DFT results

We ran r2SCAN0 on Bi substituting for Te (site 1 of 7) in Cd8SeTe7 (space group P3m1) (1 in 21) and found that its calculated largest gap near EF is 0.952 eV and its calculated energy gap between occupied and unoccupied states is 0.000 eV. When a neutral V_Sn center in SnZnSiO5 (space group Amm2, No. 38) (supercell size: 48 atoms) is calculated with DD-RSH-CAM (remark: doubtful), the calculated largest gap near EF is 2.175 eV, the calculated energy gap between occupied and unoccupied states is 2.175 eV, the M_tot per cell is 2 μ_B and the highest spin magnetic moment among all atomic sites is 0.714 μ_B. We ran r2SCAN+rVV10 on a neutral V_H center (4-fold site) in Ti2Ca2BaH14 (space group I4/mmm, No. 139) (supercell size: 38 atoms) and found that its calculated largest gap near EF is 1.866 eV and its calculated energy gap between occupied and unoccupied states is 0.192 eV. We ran DFT-HSE06 on CuInTe2 (space group I-42d) and found that its calculated largest gap near EF is 1.030 eV and its calculated energy gap between occupied and unoccupied states is 1.030 eV. When it is measured, the band gap is 0.95 eV (chalcopyrite, 298 K). We ran DFT-HSE06 on Ba6Ge2O (space group P21/c) (remark: doubtful) and found that its calculated largest gap near EF is 0.342 eV and its calculated energy gap between occupied and unoccupied states is 0.342 eV. We ran DFT-HSE06 on a neutral Cu_i center in Al2SnO4 (space group Ama2, No. 40) (supercell size: 42 atoms) and found that its calculated largest gap near EF is 2.642 eV, its calculated energy gap between occupied and unoccupied states is 0.916 eV, its M_tot per cell is 1 μ_B and its highest spin magnetic moment among all atomic sites is 0.151 μ_B. We ran DFT-HSE06 on a Sr_Mg center in VMgO2 (space group C2/m, No. 12) (1 out of 8) and found that its calculated largest gap near EF is 2.520 eV, its calculated energy gap between occupied and unoccupied states is 2.520 eV, its M_tot per cell is 0.000 μ_B and its highest spin magnetic moment among all atomic sites is 2.586 μ_B. When SnHfS4 (space group C2/m, No. 12) is calculated with DD-PBE0, the calculated largest gap near EF is 1.024 eV and the calculated energy gap between occupied and unoccupied states is 1.024 eV. When LiOH (space group P4/nmm) is calculated with HSE06+D3, the calculated largest gap near EF is 6.211 eV and the calculated energy gap between occupied and unoccupied states is 6.211 eV. We ran DFT (LDA) on a Mn_Sb center (site 2 of 2) in GeSb2Te4 (space group R3m, No. 160) (1 out of 8) (remark: doubtful: the moment doesn't fit the electron count, so bands are partly filled on this k-mesh) and found that its calculated largest gap near EF is 0.272 eV and its calculated energy gap between occupied and unoccupied states is 0.000 eV. We ran DSH on a neutral V_Sr center in BiSrBaAt (space group R3m, No. 160) (supercell size: 28 atoms) (remark: doubtful) and found that its calculated largest gap near EF is 1.064 eV. When Y2VAsO8 (space group I-4m2) is calculated with DD-r2SCANH, the calculated largest gap near EF is 6.091 eV and the calculated energy gap between occupied and unoccupied states is 6.091 eV. We ran r2SCAN+rVV10 on a neutral O_i center in Li14P2N6O3 (space group P-3, No. 147) (supercell size: 25 atoms) and found that its calculated largest gap near EF is 4.464 eV and its calculated energy gap between occupied and unoccupied states is 4.464 eV. When Zr3Ge3N8 (space group Imm2, No. 44) is calculated with rMS-RPBEl, the calculated largest gap near EF is 0.910 eV and the calculated energy gap between occupied and unoccupied states is 0.910 eV. We ran SCAN0 on a Ge_C center (next to 2 Si and 2 Ti) in Ti2Si3C5 (space group I-4m2, No. 119) (1 out of 25) and found that its calculated largest gap near EF is 1.760 eV and its calculated energy gap between occupied and unoccupied states is 1.760 eV. When a Mg_Ti center in LN-type TiZnO3 (25% Mg doping) is calculated with DFT-HSE06, the calculated largest gap near EF is 3.317 eV, the calculated energy gap between occupied and unoccupied states is 0.839 eV, the M_tot per cell is 2 μ_B and the highest spin magnetic moment among all atomic sites is 0.486 μ_B. As measured, undoped TiZnO3 (R-3) has a band gap of 3.1 eV. We ran HISS on an I_Te center (site 2 of 2) in a sheet of Mo5S7SeTe2 (16.7% I doping) (remark: doubtful) and found that its calculated largest gap near EF is 1.095 eV. When a Li_Ag center (5-fold site) in Ag2HPO4 (space group P3112, No. 151) (1 out of 6) is calculated with r2SCAN+rVV10, the calculated largest gap near EF is 1.865 eV and the calculated energy gap between occupied and unoccupied states is 1.865 eV. When MoSrGeO5 (space group C2/c, No. 15) is calculated with DFT-HSE06, the calculated largest gap near EF is 1.861 eV, the calculated energy gap between occupied and unoccupied states is 1.206 eV and the highest spin magnetic moment among all atomic sites is 1.221 μ_B. When a B_Si center in β-NaFeO2-type MgSiN2 (1 out of 8) is calculated with DFT-HSE06, the calculated largest gap near EF is 4.407 eV, the calculated energy gap between occupied and unoccupied states is 0.608 eV, the M_tot per cell is 1 μ_B and the highest spin magnetic moment among all atomic sites is 0.376 μ_B. Experiment gives undoped MgSiN2 (Pna21) a band gap of 5.6 eV (X-ray emission and absorption). We ran B3PW91 on NbInO4 (space group P2/c, No. 13) and found that its calculated largest gap near EF is 5.094 eV and its calculated energy gap between occupied and unoccupied states is 5.094 eV. When CaOF (space group C2/m, No. 12) is calculated with rMS-RPBEl, the calculated largest gap near EF is 4.449 eV and the calculated energy gap between occupied and unoccupied states is 4.449 eV. We ran GW (G0W0 from r2SCAN) on a neutral V_Te center (next to 4 Zn) in Zn2MgTe3 (space group I-4m2, No. 119) (supercell size: 30 atoms) and found that its calculated largest gap near EF is 2.766 eV and its calculated energy gap between occupied and unoccupied states is 2.766 eV. When a Te_S center (2-fold site) in FeRbS2 (space group C2/m, No. 12) (1 out of 20) is calculated with MS-B86bl, the calculated largest gap near EF is 1.093 eV and the calculated energy gap between occupied and unoccupied states is 1.093 eV. We ran DFT-HSE06 on a Se_Bi center in cubic BiK3 (space group Fm-3m, No. 225) (1 out of 8) and found that its calculated largest gap near EF is 0.455 eV and its calculated energy gap between occupied and unoccupied states is 0.000 eV. When Al5GaPAs5 (space group R3, No. 146) is calculated with DFT (LDA), the calculated largest gap near EF is 1.435 eV and the calculated energy gap between occupied and unoccupied states is 1.435 eV. We ran r2SCAN+rVV10 on IrRhB2O6 (space group R-3, No. 148) and found that its calculated largest gap near EF is 1.683 eV and its calculated energy gap between occupied and unoccupied states is 1.683 eV. When a neutral V_Cs center (11-fold site) in Cs2Sb (space group Pnma, No. 62) (supercell size: 48 atoms) is calculated with revPBE0, the calculated largest gap near EF is 0.683 eV and the M_tot per cell is 1 μ_B. When a Se_Nb center in ilmenite NbLiO3 (1 out of 8) is calculated with DD-r2SCANH (remark: doubtful), the calculated largest gap near EF is 2.541 eV. When undoped NbLiO3 (R3c) is measured, the band gap is 4.0 eV (approximate). When a Ni_Al center in delafossite AlAgO2 (space group R-3m, No. 166) (1 out of 7) is calculated with DD-r2SCANH, the calculated largest gap near EF is 2.113 eV, the calculated energy gap between occupied and unoccupied states is 0.000 eV, the M_tot per cell is 1 μ_B and the highest spin magnetic moment among all atomic sites is 1.342 μ_B. As measured, undoped AlAgO2 (R-3m) has an optical gap of 3.6 eV (powder, diffuse reflectance). We ran MS-PBEl on a neutral Hg interstitial in CdHg3ZnS5 (space group Cm) (30-atom cell) and found that its calculated largest gap near EF is 0.292 eV and its calculated energy gap between occupied and unoccupied states is 0.292 eV. When an As_N center in C2NH8Br (space group P21/m, No. 11) (1 out of 4) is calculated with rVV10, the calculated largest gap near EF is 4.340 eV and the calculated energy gap between occupied and unoccupied states is 4.340 eV.